Calculated properties

With DFT (PBEsol), we obtain for ClCsINa (P4/mmm, no. 123) (remark: doubtful) an orientationally averaged effective hole mass (harmonic average) of 1.035 m₀. Calculations on BeS2 (Cccm) (+4.5% biaxial strain in the (001) plane, other dimensions held) with PET-OMat-S (machine-learned potential) yield an energy relative to the unstrained structure of 30.28 meV per atom and a mean biaxial stress (tension positive) of 4.709 GPa. Calculations on CoSb3 skutterudite with DFT (PBE) yield a volume per atom of 23.6 A^3/atom. Experimentally, CoSb3 (Im-3) has a volume of 23.69 Å³/atom (diffraction). With EAM (force field), we obtain for AgCo2Ni (I4/mmm, no. 139) an elastic stiffness c44 of 65.13 GPa, a ν_VRH of 0.371, a longitudinal sound speed in the polycrystalline material of 4.697 km/s, a S-wave velocity of the polycrystalline material of 2.129 km/s and a θD from elastic constants of 305.0 K. With DFT (PBE), we obtain for SSeSn3Te (Cm, no. 8) a d_avg (Sn site to first-shell neighbours) of 2.986 angstrom. Calculations on a free-standing 2D crystal of Sb2Se3 with DFT (PBEsol) yield an IP of 5.41 eV. With rigid-ion Morse (force field), we obtain for GeO4Si (Cmmm, no. 65) a min. optical phonon freq. at Γ (imag. as negative) of 189.0 cm⁻¹. With PBE+U, we obtain for Ba3CdO9V2 (P-3m1, no. 164) a calculated Eg sampled on the k-grid (possibly larger than the full-zone gap, set to 0 when less than 0.1 eV) of 1.67 eV.